## NaCl-type SrO
r2SCAN+rVV10 results
computed bandgap: 3.75 eV
measured: band gap 6.0 eV

## NaSrMgAg (001) surface in P4/nmm
RPBE results
RPBE energy barrier for dissociative chemisorption of NH₃(g): 0.65 eV
dissociation barrier of adsorbed NH₃ (RPBE): 1.14 eV
RPBE transition-state energy for NH₃ dissociation: 0.65 eV
RPBE E_ads(NH₃, molecular): -0.49 eV
RPBE dissociative adsorption energy of NH₃ (adjacent fragments): -0.72 eV

## MnBrF in Pmmn
r2SCAN+rVV10 results
E_f: -2.00 eV atom⁻¹

## elpasolite Na₂LiAlH₆
r2SCAN results
computed bandgap: 3.37 eV

## L12 TiNi3 in Pm-3m, (100) surface, no spin
PBE results
γ_surf: 2.36 J/m²

## LaPt₃ (221) surface in Pm3̄m
r2SCAN+rVV10 results
γ_surf: 1.35 J/m²

## half-Heusler MgNiSb
r2SCAN results
theoretical density: 6.19 g/cm³
energy above the convex hull of competing phases: -50 meV/atom
E_coh per atom: 3.41 eV atom⁻¹
total DOS at the Fermi energy: 0.48 per eV per atom

## PdAsS in P2₁3
r2SCAN results
volume per atom: 17.9 Å^3/atom
measured: volume 17.56 Å³/atom (diffraction)

## M'-DyTaO₄
HSE06 results
remark: 4f levels left out
computed minimum direct band gap: 6.12 eV

## Sc₃PbH (111) surface in Pm3̄m
r2SCAN+rVV10 results
γ_surf: 1.12 J/m²

## KHgSbS₃ in P2₁/c
r2SCAN+rVV10 results
theoretical density: 4.68 g/cm³
energy above the convex hull of competing phases: 43 meV/atom
E_coh per atom: 2.90 eV atom⁻¹

## MoRe₂Se₄ in P1̄
r2SCAN+rVV10 results
theoretical density: 8.81 g/cm³
energy above the convex hull of competing phases: -35 meV/atom
E_coh per atom: 5.24 eV atom⁻¹

## Ba(OH)Br in Pnma
r2SCAN+rVV10 results
computed bandgap: 5.10 eV

## CsCl-type CoBe
PBE results
max. atomic moment: 0.40 μB
magnetic polarization J: 0.25 T
magnitude of the spin polarization at the Fermi level: 59 %
FM stabilisation energy against the most favourable competing order: 8.6 meV per magnetic atom

## HfSnBr₆ in R3̄
HSE06 results
computed minimum direct band gap: 2.99 eV

## Ta₆CN₂ in P3̄1m
r2SCAN results
total magnetic moment per atom: 0.00 μ_B/atom

## Lu2Y2ON3 in P4/mmm
PBE results
volume per atom: 13.9 Å^3/atom

## Hf₂Ni₃Ge₄ in Cmce, compare: mixture
PBEsol results
V_PBEsol: 14.26 Å^3/atom
PBEsol formation energy: -0.596 eV atom⁻¹

## rutile-type FeF₂
r2SCAN, with faces that a learned potential relaxed and DFT didn't results
formation energy of a 5 nm nanoparticle from MLIP-relaxed slabs (no DFT relaxation): -2.300 eV atom⁻¹

## FeOCl-type TiNI
vdW-DF3-opt2 results
theoretical density: 5.06 g/cm³
energy above the convex hull of competing phases: 28 meV/atom
total DOS at the Fermi energy: 0.02 per eV per atom

## KGaF4 in P4/mmm
r2SCAN results
theoretical density: 3.42 g/cm³
E_coh per atom: 4.18 eV atom⁻¹

## LiBaHTe in P3m1, compare: mixture
PBE results
V_atom (PBE): 23.90 Å^3/atom
PBE formation energy: -1.103 eV atom⁻¹

## B2 RuGa (210) surface
PBE results
γ_surf: 1.96 J/m²

## MgAu3 in I4/mmm, (116) surface
r2SCAN results
γ_surf: 1.00 J/m²

## Y₅IrPt₂As₂ in Cmcm, no spin
r2SCAN+rVV10 results
E_f: -1.37 eV atom⁻¹

## 10 µm of 3C-AlGaN2, doped to 1e16 cm⁻³
Quantum ESPRESSO (PBE) results
VBD: 1430 V
log10 tunneling leakage at breakdown: -6.44 A/cm²
field strength for an electron impact ionisation rate of 10⁴ per cm: 3.22 MV/cm
electron drift velocity at the breakdown field: 1.05 10⁷ cm/s
ionization threshold energy of holes: 3.75 eV

## UOSe in P4/nmm
PBEsol results
Hubbard-I f-to-conduction-band excitation energy: 4.9 eV

## BaNi₂Si₂ (001) surface in I4/mmm, no spin
PBE results
γ_surf: 0.78 J/m²

## WC gate on 2.8 nm of HfO₂ over 0.4 nm of interfacial SiO₂
PBEsol interface line-up with HSE06 oxide band edges results
effective work function: 4.17 eV

## V₃Zn₂Al₇ in P4/mmm
r2SCAN results
E_f: -0.28 eV atom⁻¹

## cubic CsPbBr₃ in Pm3̄m
r2SCAN+rVV10 results
volume per atom: 40.8 Å^3/atom
measured: volume 40.45 Å³/atom (diffraction)

## Na₃SbS₄ in I4̄3m
r2SCAN results
theoretical density: 2.87 g/cm³
energy above the convex hull of competing phases: 5 meV/atom
E_coh per atom: 3.13 eV atom⁻¹